Computed values

orthorhombic Al3PtY4 in Pmm2, no. 25, Ga_Pt, on 1 of 4 sublattice sites; optB88-vdW (remark: doubtful: it includes the strain energy of another functional's geometry); energy of substitution: 1.41 eV
rhombohedral SnCdSeTe in R3m, no. 160, neutral Te_Se, 28-site supercell; rev-vdW-DF2; mean radial displacement of the defect's first coordination shell (positive outward): 0.117 Å; displacement d_max of the most displaced host atom: 0.120 Å
cubic ZrScBa2O6 in Fm-3m, no. 225, Mo_Zr, on 1 of 4 sublattice sites; HSE06 (remark: doubtful); N(E) within ~0.4 eV of EF: 0.190 states/eV per atom
rhombohedral TiCaO3 in R-3, no. 148, neutral Ca_Ti, 40-site supercell; PBEsol; calculated largest eigenvalue gap in the neighborhood of the Fermi level: 3.109 eV; calculated highest occupied to lowest unoccupied eigenvalue gap: 0.275 eV [observed: undoped TiCaO3 (orthorhombic perovskite, Pnma): band gap 3.62 eV (powder, 300 K, UV-vis diffuse reflectance)]
ZrTi2O6 in C2, neutral Zr interstitial, 36-atom cell, from the pure elements; HSE06 (remark: doubtful: it includes the strain energy of another functional's geometry); defect formation energy: 1.70 eV
Mg3Si2 in P4/mbm, As substituting for Si, 1 in 16; optPBE-vdW (remark: doubtful: it includes the strain energy of another functional's geometry); energy of substitution: -0.57 eV
monoclinic Ga5N2PAs2 in Cm, no. 8, neutral V_N (site 1 of 2), 30-atom host supercell, chemical potentials taken from the elemental phases; r2SCAN+D3(BJ); defect formation energy: 1.32 eV
tetragonal Cu2NiMn in I4/mmm, no. 139; HSE06; N(E) within ~0.2 eV of EF: 0.188 states/eV per atom; spin polarization around the Fermi energy: 6.30 %; maximum local spin moment: 4.029 μB